Simulation summary

ReSeTe [R3m] was studied in rev-vdW-DF2, where its V/N equals 22.4 Å³ per atom.

Within HSE06@PBE, ZnSn3O4 [Pmm2] is found to have a theoretical E_g^dir of 2.333 eV.

Within PET-OMAD-S (machine-learned potential), CaCu5-type Cu5Sr (-3% biaxial strain in the (0001) plane) is found to have a V/N of 14.8 Å³ per atom. Experiment gives unstrained Cu5Sr (P6/mmm) a volume of 16.21 Å³/atom (diffraction).

Within r2SCAN, cubic perovskite caesium cadmium fluoride is found to have a theoretical E_g^dir of 5.261 eV.

YAlO3 [R32] (-2% uniaxial strain along [0001]) was studied in PBEsol (remark: without LO-TO splitting), where its maximum zone-center phonon frequency (no LO-TO splitting) equals 703 cm^-1.

Within PBE, SnZnPAs [Pmm2] is found to have a wavenumber of the lowest-lying optical phonon at the Brillouin zone centre (negative if imaginary) of 65.85 cm^-1.

Within PBE, InScY2N4 [R3m] (-1.5% biaxial strain in the (0001) plane) is found to have an effective mass of electrons of 0.36 mₑ.

V5Ge3 [I4/mcm] (on the lattice of Mo5Ge3) was studied in PBE, where its average nearest-neighbor distance equals 2.570 angstrom and its mean first-shell distance ⟨R⟩ for the V site equals 2.786 angstrom.

Within PBE, SnSiO4 [P21] (+3% uniaxial strain along [010]) is found to have a theoretical E_g^dir of 2.570 eV.

Ni2NbSc [Pm] (-3% uniaxial strain along [001]) was studied in PBE, where its DOS within ~0.2 eV of E_F equals 0.838 states/eV per atom, its average band velocity magnitude at E_F equals 1.978 10⁵ m/s, its strain energy equals 2.863 meV per atom and its applied uniaxial stress (σ > 0 for tension) equals -1.737 GPa.

TaPb2ScO6 [Pmm2] (-3% uniaxial strain along [100], other dimensions held) was studied in mBJ, where its effective mass of electrons equals 0.38 mₑ.

Within PBE, MgSe [R3m] is found to have a formation energy per atom of -1.26 eV atom⁻¹. Experiment gives MgSe (NaCl type (B1), Fm-3m) a formation enthalpy of -272 kJ/mol (298 K).